Calculated properties

| Compound | Symmetry | System | Theory | Average volume per atom [A^3/atom] | lab value |
|---|---|---|---|---|---|
| Hf$_2$Ge | I4/mcm | -0.5% axial strain in the [110] direction | PET-MAD-S 1.6 (machine-learned potential) | 19.1 | - |
| potassium orthovanadate (K$_3$VO$_4$) | I$\bar{4}$2m | -1% biaxial strain parallel to (001) | PET-OMat-S (machine-learned potential) | 20.9 | unstrained K3VO4 (I-42m): volume 17.82 Å³/atom (diffraction) |
| ScLi$_2$NaP$_2$ | P$\bar{3}$m1 | - | r²SCAN | 16.8 | - |
| Ti$_4$C$_2$PS | P$\bar{6}$m2 | - | GGA-PBEsol | 12.2 | - |
| V2TaWGe8 | P-1 | - | r²SCAN | 15.0 | - |
| In4NAs3 | Amm2 | - | PET-OMAD-S (machine-learned potential) | 24.7 | - |
| ZnBa$_2$Si | Amm2 | - | r²SCAN | 33.9 | - |
| GeAs$_2$Te$_4$ | R$\bar{3}$m | +2.4% biaxial strain parallel to (0001) | rVV10 | 29.8 | - |